AsNi₂ (Fm3̄m), Ga(As), 6.25% Ga / r²SCAN / unit-cell parameter a 5.419 Å / average nearest-neighbor distance at the 8-coordinate dopant site 2.376 Å / lattice volume change on a per-atom basis -0.089 %
NTeTi₃ (Cmcm), neutral Hᵢ, 30-atom cell / GGA-PBEsol / DOS near E_F (about ±0.4 eV) 0.678 states/eV per atom
AlO₄V (F4̄3m) / r²SCAN / formation energy -2.82 eV atom⁻¹
BaHfP₂ (R3̄m), neutral v(P), 28-atom cell / r2SCAN-L / DOS near E_F (about ±0.4 eV) 0.327 states/eV per atom
InAlAsSb (R3m), (11-20) surface, 8.6 Å film / LDA / ionization potential 5.02 eV
hexagonal CW (P6̄m2), Pb(W), 1 in 18 / GGA-PBEsol / DOS near E_F (about ±0.4 eV) 0.200 states/eV per atom
CaLa₂O₆Zr (P2₁/c) / GGA-PBEsol / B_0 139 GPa
Mg₂NbPd₃ (110) surface (P4/mmm), 4.1 Å film / HSE / work function 4.05 eV
AgNO3 (R-3c), Cu substituting for Ag, 1 in 6 / MACE-MPA-0+D3(BJ) (machine-learned potential) / substitution energy 0.11 eV
Bi₂INdO₄ (P4/mmm) / GGA-PBEsol / calculated energy band gap 0.00 eV
Au₅Cu₄Mg (P4/mmm), neutral v(Mg), 40-atom cell, from the pure elements / GGA-PBEsol / ΔE_f 2.04 eV
S₇Se₃W₅, atomically thin sheet / TASK (remark: doubtful) / ionization potential 5.47 eV
As₄Ga₄InSb (Cm) / r²SCAN / calculated largest energy gap near the Fermi level 0.382 eV / calculated energy gap between occupied and unoccupied states 0.382 eV
Ba₂Ga₂SrZn₂ (112̄0) surface (R3̄m), 11.2 Å film / GGA-PBEsol / work function 2.84 eV
Au₇In₃ (P3̄c1), Pd(Au) (next to 7 Au and 3 In), 1 in 42 / PET-MAD-S 1.6 (machine-learned potential) / substitution energy -0.69 eV
LiO (Pnma) / TASK / calculated minimum vertical band gap 4.537 eV [experimental value: LiO (P63/mmc): optical gap = 3.0 eV (powder, 295 K, UV/Vis diffuse reflectance)]